According to HSE06@PBE, 2H-silicon carbide [#186] (+1.5% biaxial strain in the (0001) plane) has a theoretical direct band gap of 4.858 eV. As measured, unstrained SiC (3C, F-43m) has a smallest direct gap of 6.0 eV (298 K).
At the DFT-HSE06 level, AlScAs₂ [#115] shows a theoretical direct band gap of 2.148 eV.
At the GW (G₀W₀@LDA) level, BaAlSiH [P3m1] shows a theoretical direct band gap of 1.603 eV.
According to DFT (LDA), 2H delafossite silver indium oxide has a theoretical direct band gap of 1.157 eV. Measurements on AgInO2 (3-layer polytype, R-3m) find a smallest direct gap of 3.0 eV (powder, diffuse reflectance).
According to DFT (LDA), antiperovskite Ca₃NSb (+1.6% uniaxial strain along [001]) has a theoretical direct band gap of 0.186 eV.
At the PBE0@PBE level, zinc-blende cadmium telluride (+1.5% uniaxial strain along [001]) shows a theoretical direct band gap of 2.124 eV. Experiment gives unstrained CdTe (F-43m) a band gap of 1.44 eV.
According to DFT (LDA), cooperite (platinum(II) sulfide) (+3% uniaxial strain along [001], other dimensions held) (remark: doubtful: the gap is so narrow that the bands may be crossed or inverted) has a theoretical direct band gap of 0.046 eV. Experimentally, unstrained PtS (P42/mmc) has an optical gap of 0.8 eV (300 K, direct).
At the WC level, ZnTe [F-43m] (+1% biaxial strain in the (111) plane) shows a theoretical direct band gap of 1.070 eV. In the lab, unstrained ZnTe (F-43m) shows a band gap of 2.39 eV (2 K).
According to DFT-PBEsol, Ag₂BaS₂ [#139] has a theoretical direct band gap of 1.042 eV.
At the DFT-r2SCAN level, K₂CsP [#225] shows a theoretical direct band gap of 1.786 eV.
According to B3PW91, AgBaSb [#194] has a theoretical direct band gap of 1.313 eV.
According to GW (G₀W₀@PBE), rock-salt calcium sulfide (at 4 GPa) has a theoretical direct band gap of 4.860 eV. In experiments on CaS (Fm-3m) at ambient pressure, the smallest direct gap is 5.3 eV.
At the HSE06@PBE level, lithium zirconium nitride (Li₂ZrN₂) [#164] (+0.8% biaxial strain in the (0001) plane) shows a theoretical direct band gap of 3.775 eV.
At the BLYP level, anatase-type tin dioxide [#141] shows a theoretical direct band gap of 1.300 eV. Measurements on SnO2 (P42/mnm) find a band gap of 3.6 eV (bulk).
According to DFT-r2SCAN, ordered Ga₀.₅Al₀.₅N [#160] (-1.6% biaxial strain in the (0001) plane) has a theoretical direct band gap of 3.301 eV.
At the DFT-PBEsol level, ordered Sc₀.₅Al₀.₅N [#156] (on the lattice of ScGaN2) shows a theoretical direct band gap of 3.050 eV.
At the GW (G₀W₀@PBE) level, cubic boron phosphide (-3% uniaxial strain along [111], other dimensions held) shows a theoretical direct band gap of 3.999 eV. Measurements on BP (F-43m) find a smallest direct gap of 4.25 eV (film, photo- and electroreflectance).
At the WC level, zinc-blende cadmium selenide (+1.6% biaxial strain in the (001) plane) shows a theoretical direct band gap of 0.338 eV. Experiment gives unstrained CdSe (sphalerite, F-43m) a band gap of 1.7 eV (300 K, direct).
At the HSE06@PBE level, zinc-blende boron arsenide (+1.6% uniaxial strain along [001]) shows a theoretical direct band gap of 3.986 eV. When unstrained BAs (F-43m) is measured, the smallest direct gap is 4.12 eV (298 K, ellipsometry).
At the PBEsol0 level, rock-salt calcium telluride shows a theoretical direct band gap of 4.148 eV.
According to AM05, half-Heusler titanium cobalt antimonide (at 4 GPa) has a theoretical direct band gap of 1.892 eV.
At the HSE06@PBE level, antifluorite rubidium oxide shows a theoretical direct band gap of 3.649 eV.
According to B3PW91, CdZnTe2 [P3m1] has a theoretical direct band gap of 1.849 eV.
According to DFT-HSE06, NaCl-type sodium bromide (at 0.5 GPa) has a theoretical direct band gap of 5.373 eV. As measured, NaBr (Fm-3m) at ambient pressure has a band gap of 7.7 eV (single crystal).
According to HSE06@PBE, lithium iodide (LiI) [#186] (+3% shear strain between [11-20] and [0001]) has a theoretical direct band gap of 5.270 eV. Experiment gives LiI (P63mc) an optical gap of 6.12 eV (film, exciton spectrum).
According to HSE06@PBE, SnS2 [I-42d] has a theoretical direct band gap of 2.777 eV. Experiment gives SnS2 (P-3m1) a smallest direct gap of 2.88 eV (optical measurement).
According to DFT-HSE06, beta-lithium antimonide has a theoretical direct band gap of 2.997 eV. In the lab, Li3Sb (Fm-3m) shows a smallest direct gap of 3.1 eV (film, optical).
At the PBEsol+D3(BJ) level, Be2C [Fm-3m] (+1.6% uniaxial strain along [111], other dimensions held) shows a theoretical direct band gap of 3.905 eV.
According to DFT-PBEsol, AlBAs₂ [#160] has a theoretical direct band gap of 0.526 eV.
At the DFT-PBEsol level, zinc-blende copper(I) chloride shows a theoretical direct band gap of 0.545 eV. As measured, it has an optical gap of 3.2 eV (Z3 exciton absorption).
According to B3LYP, zinc-blende indium phosphide (at 1 GPa) has a theoretical direct band gap of 1.844 eV. When InP (F-43m) at ambient pressure is measured, the band gap is 1.35 eV (300 K).
At the B3LYP level, ScBaGeH [#187] (remark: doubtful: the step to a band edge, which was taken from another method's bands, may not hold here) shows a theoretical direct band gap of 1.030 eV.